DFT results

| compound | symmetry | case | method | remark | result | experiment |
|---|---|---|---|---|---|---|
| Al5Co2IrNiRu | Amm2 | - | MACE-MPA-0 (machine-learned potential) | without LO-TO splitting | maximum zone-center phonon frequency (no LO-TO splitting) 367 cm⁻¹ | - |
| CrO | P42/mmc | -2.4% biaxial strain in the (001) plane, other dimensions held | PBEsol | - | calculated E_gap 0.2 eV | - |
| TlZnCdBO3Cl2 | R3 | at 0.5 GPa | r2SCAN | - | mean atomic volume 22 Å³ per atom | - |
| Co3GeSi | Cmcm | - | WC | - | magnetic moment per atom 0.2 μ_B/atom | - |
| Al4CoNi2W | P4/mmm | - | MS-B86bl | - | calculated E_gap 0.0 eV | - |
| H6LiMnTl2 | P-3m1 | at 6 GPa | r2SCAN | - | magnetic moment per atom 0.2 μ_B/atom | - |
| Ag2BaMnTe4 | I222 | - | PBEsol | - | mean atomic volume 29 Å³ per atom | - |
| C4H10Br2CuN10 | P-1 | - | r²SCAN+D3(BJ) | - | a-axis lattice constant 5.169 Å; unit cell dimension b 6.413 Å; unit-cell edge length c 9.028 Å; ρ_calc 2.436 g/cm³; average nearest-neighbour interatomic distance 1.291 Å | a = 5.222, b = 6.508, c = 9.117 Å (295 K, X-ray powder diffraction, on the paper's own axes) |